Calculated properties

LuNaO2 (R-3m) | r²SCAN | crystallographic density Dx: 7.28 g/cc | cohesion energy: 5.81 eV/atom
CrMnO4 (Cmcm) | GGA-PBE | largest site-resolved magnetic moment: 3.48 Bohr magnetons | net magnetization: 0.00 T | modulus of the electron spin polarization P(EF): 0.0 % | E(lowest non-FM order) − E(FM): -54 meV per magnetic atom; vs measured: Mn0.5Cr0.5O2 (alloy, orthorhombically distorted rutile, CaCl2 type, Pnnm): saturation moment per atom = 0.107 μB
BaSc2ZrSe6 (R-3) | r2SCAN+rVV10 | Debye-averaged speed of sound: 2.42 km s⁻¹ | fastest elastic wave speed in any crystal direction: 4.46 km s⁻¹ | slowest speed of sound in any crystal direction: 1.73 km s⁻¹ | acoustic impedance Z (polycrystal): 17.2 MRayl | amorphous limit of the lattice thermal conductivity at room temperature from the Cahill model: 0.46 W m⁻¹ K⁻¹
Ba3TaVO8 (R3m) | r²SCAN | average volume per atom: 17 Å^3/atom
NaAgS (P4222) | r²SCAN | E_form: -0.7 eV/atom
AgPdO3 (Cmmm) | r²SCAN | calculated band gap Eg: 0.0 eV
LaNBr (C2/m) | r2SCAN+rVV10 | bulk modulus B0: 35 GPa
VFe2NaS4 (Cm), transition: Néel | r2SCAN+rVV10 fit to orders | Curie-Weiss temperature from energy mapping: -292 K | magnon bandwidth W from a fit to the energies of magnetic configurations: 64 meV | spin-wave speed c from a spin model fitted to the energies of magnetic orderings: 18.7 km s⁻¹
Be2SrF6 (P2) | r2SCAN0 | calculated Eg (direct): 11.30 eV | crystallographic density Dx: 3.27 g/cc | formation energy with respect to competing phases: 61 meV atom⁻¹
SbHCl2 (Pnma) | r2SCAN+D4 | calculated Eg (direct): 3.18 eV
LuLaAg2S4 (Pc) | r²SCAN | bulk modulus B0: 50 GPa
Ga2Y (P6/mmm) | r²SCAN | average volume per atom: 21 Å^3/atom; vs measured: volume = 21.10 Å³/atom (diffraction)